First-principles data

La1 Zn2 (No. 191); DFT (r2SCAN); volume: 22.7 A^3/atom; vs expt.: La1 Zn2 (Imma): volume 23.00 Å³/atom (diffraction)
Re2 S2 Se1 Te1 (No. 44); LAK; volume: 21.2 A^3/atom
O4 Sc1 Ta1 (No. 119); DFT (r2SCAN); volume: 13.2 A^3/atom
YTeH (P-6m2), -3.6% uniaxial strain along [0001]; DFT (PBEsol); strain energy per atom: 10.85 meV/atom; tension-positive uniaxial stress: -5.116 GPa
Se6 Te1 Zr2 (No. 12); OFR2; average electron effective mass: 0.49 m_e
Bi6 Ga5 In1 (No. 156), -3% biaxial strain in the (0001) plane; BEEF-vdW; volume: 34.3 A^3/atom
C2 Nb1 Ta1 W2 (No. 6); DFT (PBEsol); electron-phonon resistivity at 300 K: 12.0 μΩ cm
Ag2 Cs2 Se4 Ti1 (No. 21); DFT (PBEsol); calculated lowest direct band-gap energy E_dir: 1.701 eV
O2 Si1 (No. 20), +3.6% shear strain between [100] and [010]; DFT (LDA); ⟨ε_∞⟩: 2.240; isotropically averaged refractive index n(λ → ∞): 1.497; vs expt.: unstrained O2 Si1 (amorphous): electronic permittivity 2.1; unstrained O2 Si1 (quartz, P3121): refractive index 1.5442 (at 589 nm, 293 K)
Ba1 Co1 In3 (No. 221); DFT (r2SCAN); ΔH_f: -0.27 eV per atom
Al1 O1 P1 Zn1 (No. 29); DFT (r2SCAN); volume: 15.5 A^3/atom
LiYCl4 (C2/m), +2% uniaxial strain along [010]; PET-OMat-S+D3(BJ) (machine-learned potential); strain energy per atom: 1.510 meV/atom; tension-positive uniaxial stress: 1.004 GPa
P8Se3S (Cm); r²SCAN+D3(BJ); average electron effective mass: 0.23 m_e
Ag2 Cl6 In1 Tl1 (No. 148); DFT (r2SCAN); volume: 29.4 A^3/atom
Al5 As1 Sb4 (No. 8); SOGGA; directionally averaged hole effective mass (harmonic mean): 0.192 m_e
Cd1 Si1 Sr1 (No. 194); DFT (PBEsol) (remark: without LO-TO splitting); highest phonon wavenumber at q = 0 (without LO–TO splitting): 277 cm⁻¹
Mo5 Ta3 (No. 115); DFT (r2SCAN); phonon-limited basal-plane resistivity at 300 K: 5.917 μΩ cm; phonon contribution to the c-axis resistivity at 300 K: 5.768 μΩ cm; λ_e-ph: 0.290; electronic mean free path at T = 300 K: 15.33 nm
Al1 Nb1 O6 Sr2 (No. 225), +3% biaxial strain in the (111) plane; DFT (PBEsol); strain energy per atom: 23.11 meV/atom; avg. in-plane stress (+ = tension): 10.38 GPa
Ag1 Br5 Li4 (No. 160); DFT (LDA); volume: 24.1 A^3/atom
Ba3 Be2 Ca1 N4 (No. 38); hybrid DFT (HSE06); calculated bandgap: 1.72 eV
Fe1 P1 (No. 109); LDA (VWN); mean density of states in a window of roughly ±0.2 eV centred on E_F: 0.688 states/eV per atom; average v_F: 2.677 10⁵ m/s; spin polarisation near the Fermi level: -3.64 %; highest spin moment of any atom: 0.985 μB; vs expt.: Fe1 P1 (Pnma): ordered moment 0.37 μB (for Fe, 4.2 K, Fe II site)
Ba4 Se1 Te3 (No. 47), at 3 GPa; DFT (PBEsol); softest optical mode frequency at q = 0 (negative if unstable): 38.69 cm⁻¹; ⟨ε_∞⟩: 6.506; isotropically averaged refractive index n(λ → ∞): 2.551
Se2 Te1 (No. 5), -3% uniaxial strain along [010], other dimensions held; HSE06+D3; calculated bandgap: 1.55 eV
C3 Nb2 Ti1 (No. 71); DFT (PBEsol); volume: 10.7 A^3/atom
Zr3SSe5 (P3m1); DFT (LDA); volume: 23.2 A^3/atom
K3Na6As2P (Immm); HSE03; calculated bandgap: 1.18 eV
NbTi5C6 (P-3m1), +3% uniaxial strain along [0001], other dimensions held; r²SCAN+SOC; mean density of states in a window of roughly ±0.4 eV centred on E_F: 0.210 states/eV per atom; strain energy per atom: 15.06 meV/atom; tension-positive uniaxial stress: 15.16 GPa
Cs1 H1 Se1 (No. 11); DFT (r2SCAN); ΔH_f: -0.85 eV per atom; vs expt.: Cs1 H1 Se1 (Pm-3m): formation enthalpy -36.7 kcal/mol (298 K)
Cs1 Rb3 S2 (No. 115); SevenNet-l3i5 (machine-learned potential); elastic constant C44: 3.71 GPa; Hill-averaged Poisson ratio: 0.327; v_L (polycrystal): 2.715 km s⁻¹; transverse elastic wave velocity in the polycrystal: 1.376 km s⁻¹; Θ_D (elastic): 131.9 K
Ge1 Mn1 Rh1 Ti1 (No. 216), -1.6% biaxial strain in the (001) plane; hybrid DFT (HSE06); calculated bandgap: 0.96 eV
Al1 B4 N5 (No. 119), at 10 GPa; r²SCAN50; calculated bandgap: 7.65 eV
Al1 In2 Ir3 (No. 123), +3.6% biaxial strain in the (001) plane; DFT (PBEsol); softest optical mode frequency at q = 0 (negative if unstable): 64.89 cm⁻¹